InGa3O6 [Cm], +1% biaxial strain in the (010) plane by DFT (PBEsol) → calculated smallest direct gap 1.807 eV; vs lab value: In0.5Ga1.5O3 (alloy, monoclinic beta-Ga2O3 type (dominant), C2/m): band gap = 4.55 eV (film)
caesium aluminium hydride [Cmc2_1, #36] by DFT (PBE) → calculated smallest direct gap 2.872 eV
YScAl2O6 [P-3m1, #164] by DFT (PBEsol) → calculated smallest direct gap 4.176 eV
rubidium niobate [P4mm, #99] by hybrid DFT (HSE06) → calculated smallest direct gap 3.926 eV
CdAlS2Cl [P2/m, #10], lattice parameters set to CdScS2Cl values by hybrid DFT (HSE06) → calculated smallest direct gap 2.530 eV
ordered Ga0.5Al0.5N [Pmn2_1, #31] by mBJ → calculated smallest direct gap 4.027 eV
ordered In0.25Ga0.75N [P3m1, #156], under biaxial strain of +1% in the (0001) plane by PBE0@PBE → calculated smallest direct gap 2.259 eV; vs lab value: In0.25Ga0.75N (alloy, wurtzite, P63mc): band gap = 2.71 eV (film, spectroscopic ellipsometry)
ordered Ge0.5Si2.5C [Pmm2, #25] by GFN1-xTB (tight binding) → calculated smallest direct gap 0.650 eV